Simulation summary

- Si2CGe in P63mc, no. 186, neutral missing Si atom (3-fold site), 32-atom simulation cell: PBEsol+D3 (remark: doubtful) density of states within about 0.4 eV of the Fermi energy 0.195 states/eV per atom
- SnHfS3 (tin hafnium sulfide) in Pnma, no. 62, (010) facet, slab thickness = 3.7 Å: PBEsol CBM depth below vacuum 4.18 eV
- BiSb3Te6, I substituting for Te (site 2 of 6) in a sheet, 1 in 12: PBE cell parameter a 4.451 Å, lattice parameter b 7.551 Å, vertical distance between the top and bottom atoms 7.599 Å, avg. dopant–NN distance (3 neighbors) 3.250 Å, relative change in area per atom 3.018 %
- InGaNSb in P3m1, no. 156: PET-OMat-S (machine-learned potential) volume 22.4 Å³ per atom
- SnSi4C5 in R3m, no. 160, Ge atom occupying a Si lattice site (site 4 of 4), 1 in every 28 substituted: PBE calculated width of the largest electronic gap close to EF 1.082 eV, calculated highest occupied to lowest unoccupied eigenvalue gap 1.082 eV
- thortveitite-type Cd2As2O7 in C2/m, Cl substituting for O (site 2 of 3), 1 in 21: PBE+D3(BJ) (remark: doubtful: it includes the strain energy of another functional's geometry) ΔE_sub 1.69 eV
- YSc2N3 (yttrium scandium nitride) in C2/m, no. 12, O atom occupying a N lattice site (site 3 of 4), 1 in every 12 substituted: PBE+rVV10L (remark: doubtful: it includes the strain energy of another functional's geometry) ΔE_sub -3.22 eV
- BeGeAs2 in R3m, Ga substituting for Be, 1 in 7: RPBE+D3 density of states within about 0.4 eV of the Fermi energy 0.118 states/eV per atom
- Sc2TaNbO8 (scandium tantalum niobium oxide) in P2, no. 3: PBE (remark: doubtful: it includes the strain energy of another functional's geometry) enthalpy of mixing ΔH_mix from the P2/c end members ScNbO4 and ScTaO4 -0.044 meV per atom
- GaAlSbBi in R3m, (11-20) surface, 4.5 Å film: PBE calculated band-gap energy 0.98 eV
- IrCo3Si4 (iridium cobalt silicide) in R3, no. 146: MACE-MPA-0 (machine-learned potential) C44 116.5 GPa, νH 0.301
- Zr4S4TeSe3, two-dimensional structure: PBE calculated band-gap energy 0.31 eV
- Hf3CN2 in P6322, no. 182, (10-10) facet, slab thickness = 14.2 Å: PET-OMAD-S (machine-learned potential) E_surf 2.92 J m-2
- hcp Cu, (0001) facet, slab thickness = 8.2 Å: PBE density of states within about 0.2 eV of the Fermi energy 0.361 states/eV per atom
- P2TaNbO8 in Immm, no. 71: MACE-MPA-0+D3(BJ) (machine-learned potential) (remark: doubtful: the cell and its end members may not have kept one structure) enthalpy of mixing ΔH_mix from the Cmmm end members PTaO4 and PNbO4 -7.380 meV per atom
- ScInAlN3 in P3m1: PET-MAD-S 1.6 (machine-learned potential) (remark: without LO-TO splitting) ω_max(Γ) 714 cm-1
- hexagonal perovskite RbNiCl3, neutral missing Cl atom, 30-atom simulation cell: vdW-DF-cx (remark: not the ground state; doubtful) calculated width of the largest electronic gap close to EF 0.233 eV
- Fe2TeO6 in P42/mnm, no. 136: PBEsol density of states within about 0.4 eV of the Fermi energy 0.481 states/eV per atom, degree of spin polarisation around EF -50.49 %, largest on-site spin moment 1.165 μB [observed: ordered moment = 4.19 μB (powder, for Fe, 4.2 K, neutron diffraction)]
- Hf3ZrSn4S16 in P2/m: r2SCAN directionally averaged hole effective mass (harmonic mean) 0.738 m_0, enthalpy of mixing ΔH_mix from the Imma end members ZrSnS4 and HfSnS4 0.128 meV per atom
- Pb3Ge2Si in P3m1, neutral Ge-on-Pb antisite (next to 1 Ge and 3 Si), 24-atom cell: PBE density of states within about 0.4 eV of the Fermi energy 0.181 states/eV per atom
- Mn-Au compound MnAu2 in I4/mmm, no. 139, (001) facet, slab thickness = 4.3 Å: PBEsol E_vac − EF 4.89 eV
- Rh-Al compound RhAl3 in P-6m2, no. 187, (11-20) facet, slab thickness = 8.7 Å: PBEsol E_vac − EF 4.21 eV
- B2 NiMn, neutral missing Mn atom, 32-atom simulation cell: r2SCAN density of states within about 0.4 eV of the Fermi energy 0.337 states/eV per atom, degree of spin polarisation around EF -7.96 %, cell spin magnetic moment 71.8 μB, largest on-site spin moment 3.834 μB
- GeSn5N8 in F-43m, no. 216, neutral Ge antisite on the Sn site (4-fold site), 28-atom supercell, elemental reference states: PBE (remark: doubtful: it includes the strain energy of another functional's geometry) formation energy -0.56 eV
- Ta2O5 (tantalum oxide) in Cmmm, no. 65, (010) facet, slab thickness = 13.0 Å: HSE06@PBE calculated lowest direct bandgap 3.808 eV [observed: bulk Ta2O5 (Amm2): band gap = 4.0 eV (powder, diffuse reflectance)]
- NbW2MoS8 (niobium tungsten molybdenum sulfide) in P-6m2, no. 187, neutral Nb interstitial, 36-atom simulation cell: r2SCAN+D3(BJ) density of states within about 0.4 eV of the Fermi energy 0.361 states/eV per atom
- Mo3CrN4 (molybdenum chromium nitride) in P-3m1, no. 164, (10-10) facet, slab thickness = 7.4 Å: PBE (remark: doubtful) density of states within about 0.2 eV of the Fermi energy 0.729 states/eV per atom
- SrSnNCl in R3m, no. 160, Tl atom occupying a Sr lattice site, x_Tl = 14.3%: PBEsol+D3 cell spin magnetic moment 0.969 μB, largest on-site spin moment 0.124 μB
- WRuO4 (tungsten ruthenium oxide) in P-421m, no. 113, (100) facet, slab thickness = 4.8 Å: PBEsol nearest-neighbor distance averaged over all atoms 1.868 Å, film thickness measured between the outermost atomic centers 4.230 Å, closest atom–atom distance 1.815 Å
- Sb8Se5S7 in Pm, no. 6: LDA calculated band-gap energy 0.79 eV
- Ge9Si in Cm, no. 8, neutral missing Ge atom (site 5 of 9), 30-atom simulation cell: PBE (remark: doubtful) cell spin magnetic moment 0.216 μB, largest on-site spin moment 0.012 μB
- Pt-Au compound PtAu in P4/mmm, no. 123: r2SCAN θD from elastic constants 176.0 K